Calculated properties

Task: estimate the PBEsol result for ordered Sc0.4In0.2Al0.2Ga0.2N in Imm2.
Answer: average high-frequency dielectric constant 8.600 and n_avg (long-wavelength limit, mean over directions) 2.933

Q: What does PBEsol give for cubic perovskite CsMgF3?
A: The average high-frequency dielectric constant is 2.511, the n_avg (long-wavelength limit, mean over directions) is 1.585 and the Δn (n_e − n_o) is 0.000.

Task: estimate the PBEsol result for ordered SrHf0.5Ti0.5O3 in I4/m.
Answer: average high-frequency dielectric constant 5.251

Task: estimate the PBEsol result for LuInO3 in R-3.
Answer: average high-frequency dielectric constant 4.540, n_avg (long-wavelength limit, mean over directions) 2.131 and Δn (n_e − n_o) -0.069

Q: What does PBEsol give for NbPO5 in P4/nmm?
A: The average high-frequency dielectric constant is 4.189, the n_avg (long-wavelength limit, mean over directions) is 2.047 and the Δn (n_e − n_o) is -0.025.

Q: What does r2SCAN give for MgCdS2 in Cm?
A: The average high-frequency dielectric constant is 4.499 and the n_avg (long-wavelength limit, mean over directions) is 2.121.

Q: What does PBEsol give for GaBAl2N4 in Pm?
A: The average high-frequency dielectric constant is 5.055 and the n_avg (long-wavelength limit, mean over directions) is 2.248.

Q: What does PBE+D3(BJ) give for MgCd2Cl6 in P-31m?
A: The average high-frequency dielectric constant is 3.304, the n_avg (long-wavelength limit, mean over directions) is 1.818 and the Δn (n_e − n_o) is -0.150.

Q: What does PBE give for CaRh2O4 in Fd-3m?
A: The average high-frequency dielectric constant is 7.193.

Task: estimate the PBE result for MgPbHfTiO6 in R3m.
Answer: average high-frequency dielectric constant 5.580

Q: What does PBEsol give for γ-CuI in F-43m (remark: doubtful)?
A: The average high-frequency dielectric constant is 6.804 and the n_avg (long-wavelength limit, mean over directions) is 2.608.
In experiments on CuI (F-43m), the electronic permittivity is 5.5 (optical dielectric constant) and the refractive index is 2.346 (marshite, at 589 nm, natural crystal).

Task: estimate the PBEsol result for alpha-PbO2-type SnO2 in Pbcn (remark: doubtful).
Answer: average high-frequency dielectric constant 4.814 and n_avg (long-wavelength limit, mean over directions) 2.194
When SnO2 (P42/mnm) is measured, the electronic permittivity is 4.05 (average over crystal directions) and the refractive index is 2 (mean index).

Task: estimate the PBE result for Cu3TaSe3S in R3m.
Answer: average high-frequency dielectric constant 6.646 and n_avg (long-wavelength limit, mean over directions) 2.578

Q: What does PBE give for NaLi2N3C3O3 in Cm?
A: The average high-frequency dielectric constant is 2.339 and the n_avg (long-wavelength limit, mean over directions) is 1.530.

Q: What does PBE give for ordered Hf1.5Zr1.5N2O3 in Cm?
A: The average high-frequency dielectric constant is 5.630 and the n_avg (long-wavelength limit, mean over directions) is 2.373.

Task: estimate the PBEsol result for TiSiN2O in Cm.
Answer: average high-frequency dielectric constant 5.415 and n_avg (long-wavelength limit, mean over directions) 2.327

Task: estimate the PBEsol result for HfSn2GeO8 in P2/m.
Answer: average high-frequency dielectric constant 4.606 and n_avg (long-wavelength limit, mean over directions) 2.146

Q: What does LDA give for ThSiO4 in I41/amd?
A: The average high-frequency dielectric constant is 3.747, the n_avg (long-wavelength limit, mean over directions) is 1.936 and the Δn (n_e − n_o) is 0.059.
Experiment gives it a refractive index of 1.8 (tetragonal, single value listed).

Q: What does r2SCAN give for ordered Ge1.5Sn1.5N4 in C2 (remark: doubtful)?
A: The average high-frequency dielectric constant is 6.285.

Task: estimate the r2SCAN result for Tl2SnF6 in P-3m1.
Answer: average high-frequency dielectric constant 2.726, n_avg (long-wavelength limit, mean over directions) 1.651 and Δn (n_e − n_o) -0.036

Q: What does PBEsol give for HfGeO4 in P21/c?
A: The average high-frequency dielectric constant is 4.743 and the n_avg (long-wavelength limit, mean over directions) is 2.178.

Task: estimate the PBEsol result for ordered KI0.5Br0.25Cl0.25 in I4/mmm.
Answer: average high-frequency dielectric constant 3.098, n_avg (long-wavelength limit, mean over directions) 1.760 and Δn (n_e − n_o) 0.018

Q: What does r2SCAN give for CsCl-type CsBr in Pm-3m?
A: The average high-frequency dielectric constant is 2.864, the n_avg (long-wavelength limit, mean over directions) is 1.692 and the Δn (n_e − n_o) is 0.000.
As measured, it has an electronic permittivity of 2.83 (low temperature) and a refractive index of 1.6984.

Task: estimate the PBEsol result for Al3BiO6 in R3.
Answer: average high-frequency dielectric constant 4.814, n_avg (long-wavelength limit, mean over directions) 2.194 and Δn (n_e − n_o) 0.005

Q: What does PBEsol give for ordered In0.6Al0.4P0.4As0.6 in Cm (remark: doubtful)?
A: The average high-frequency dielectric constant is 11.39 and the n_avg (long-wavelength limit, mean over directions) is 3.376.

Task: estimate the LDA result for ordered LiZnAs0.25P0.75 in P-43m (remark: doubtful).
Answer: average high-frequency dielectric constant 10.49 and n_avg (long-wavelength limit, mean over directions) 3.238

Task: estimate the PBEsol result for GaAlO3 in R32.
Answer: average high-frequency dielectric constant 3.773, n_avg (long-wavelength limit, mean over directions) 1.942 and Δn (n_e − n_o) -0.026

Task: estimate the PBEsol result for Hf3TiO8 in Immm.
Answer: average high-frequency dielectric constant 5.428 and n_avg (long-wavelength limit, mean over directions) 2.330

Q: What does LDA give for Sn3SSe5 in Cm (remark: doubtful)?
A: The average high-frequency dielectric constant is 10.73 and the n_avg (long-wavelength limit, mean over directions) is 3.275.

Task: estimate the PBE+D3(BJ) result for Mg2CdCl6 in P-31m.
Answer: average high-frequency dielectric constant 3.104, n_avg (long-wavelength limit, mean over directions) 1.762 and Δn (n_e − n_o) -0.118

Task: estimate the PBEsol result for Ga3As2PO12 in C2.
Answer: average high-frequency dielectric constant 3.017 and n_avg (long-wavelength limit, mean over directions) 1.737

Q: What does r2SCAN give for Hf3Si3N8 in R3?
A: The average high-frequency dielectric constant is 6.072, the n_avg (long-wavelength limit, mean over directions) is 2.464 and the Δn (n_e − n_o) is -0.065.